Compound  Symmetry  System  measured  Method  Remark  Result
ZnTe:P ([P] = 10^17 cm⁻³, growth temperature 700 °C, anion share 0.5)  -  -  -  HSE (33% exact exchange) defect energies in mass action  -  log₁₀(p/cm⁻³) 16.96; supersaturation Δμ -0.585 eV
MnCu5Be2  I4/mmm  -  -  DFT (r2SCAN)  the magnetic order is undecided  net magnetic moment μ 0.53 Bohr magnetons per atom
hexagonal LaTaO₂F₄  P6₃/m, #176  -  -  r2SCAN+rVV10  -  volume 14.3 A^3/atom
PrRu2P2  I4/mmm  (001) surface  -  learned potential, on a structure that it relaxed and DFT didn't  -  H adsorption energy from a machine-learned potential (structure relaxed with the same potential) -0.48 eV; MLIP adsorption energy of CH₃ (MLIP-relaxed structure) 0.14 eV; ΔE_ads(H) − ΔE_ads(CH₃) (MLIP energies, MLIP-relaxed geometry) -0.62 eV
hexagonal MgTiO₂  P6₃/mmc, #194  (101̄0) surface  -  DFT (r2SCAN)  -  workfunction 2.96 eV
hexagonal Re₂RuOs₂  P6₃/mmc, #194  -  -  DFT (r2SCAN)  -  ΔE_f -0.08 eV atom⁻¹
tetragonal zirconium silicon telluride  I4/mmm, #139  (001) surface  -  DFT (r2SCAN)  -  surface energy 0.06 J/m2
35 nm Si:As ([As] = 5×10²⁰ cm⁻³) on Si:In ([In] = 1×10¹⁷ cm⁻³) after a 1235 °C/0.0085 s anneal  -  -  -  r2SCAN solubility by mass action in a pair-diffusion simulation  -  N_active at the surface 18.4 10¹⁹ cm⁻³
InP with 1×10¹⁵ cm⁻³ Zn at +0.6% strain  -  -  -  effective-mass theory with HSE06 parameters  -  RMS radius 2.77 nm
rhombohedral lanthanum mononitride  R3m, #160  -  LaN (Fm-3m): formation enthalpy = -71 kcal/mol (298 K)  hybrid DFT (HSE06)  -  ΔE_f -1.37 eV atom⁻¹
triclinic CrUO₅(SO₄)  P1̄, #2  -  -  r2SCAN+rVV10  -  ΔE_f -2.11 eV atom⁻¹
CuBSeS  Pna21  -  -  hybrid DFT (HSE06)  -  calculated band-gap energy 2.86 eV
WS₂:Nb ([Nb] = 10^20.28 cm⁻³, growth temperature 900 °C, anion share 0)  -  -  -  VASP (PBEsol with hybrid band edges)  in holes, at the solubility limit  common logarithm of the doping limit per cubic centimetre 18.81
SiO2: α-quartz with 1 F, 2 Ge and 2 O added, and 2 Si removed, in charge state −1, structure 2b88a0  -  -  -  Ours   (PBEsol)  -  E_rel (start = 0) -1.18 eV
cubic LiPtAlSi  F4̄3m, #216  -  -  DFT (r2SCAN)  -  volume 13.4 A^3/atom
trigonal TlTi₆S₈  P3̄, #147  -  -  DFT (r2SCAN)  -  theoretical density 4.64 g/cc; energy relative to the most stable decomposition products 0 meV per atom; cohesive energy E_c 5.14 eV atom⁻¹; density of states at the Fermi level 0.40 per eV per atom
Ge:As (60 nm, 4×10¹⁹ cm⁻³) on Ge:Al (1×10¹⁷ cm⁻³) after 800 °C/0.03 s annealing  -  -  -  VASP (r2SCAN) with the Fermi model  -  N_active at the surface 2.93 10¹⁹ cm⁻³
Rb2O  P-3m1  -  Rb2O (Fm-3m): volume = 25.52 Å³/atom (diffraction)  r2SCAN+rVV10  -  volume 28.0 A^3/atom
orthorhombic Rb₂ZnO₂  Ibam, #72  O self-interstitial  -  DFT (r2SCAN)  -  binding energy (BE) of one additional O atom 0.32 eV; effective volume of one added oxygen atom 15.4 Å3; M_tot(host cell + one O atom) − M_tot(host cell) 0.00 μB
BaPrNi2  Pmmn  (001) surface, no spin  -  DFT (r2SCAN)  -  surface energy 0.17 J/m2
tetragonal Sr₃Ga₂O₅I₂  I4/mmm, #139  (001) surface  -  HSE06, with the vacuum from r2SCAN+rVV10  -  ionisation energy calculated with HSE06 6.92 eV; electron affinity χ of the lowest-energy surface calculated with HSE06 4.55 eV
Ba2SrPt  P3m1  (0001) surface  -  r2SCAN+rVV10  -  surface energy 0.35 J/m2
triclinic Sr₂Ca₉O₁₁  P1̄, #2  -  -  G₀W₀@r2SCAN  -  smallest vertical quasi-particle gap at the G₀W₀ level with an r²SCAN reference 6.63 eV; energy difference between the lowest direct and fundamental quasiparticle gaps (G₀W₀, r²SCAN starting point) 0.34 eV
HfNI  R-3m  (0001) surface  -  r2SCAN+rVV10  -  semi-local DFT ionization potential (IP) 5.29 eV; electron affinity χ from a semilocal functional 4.07 eV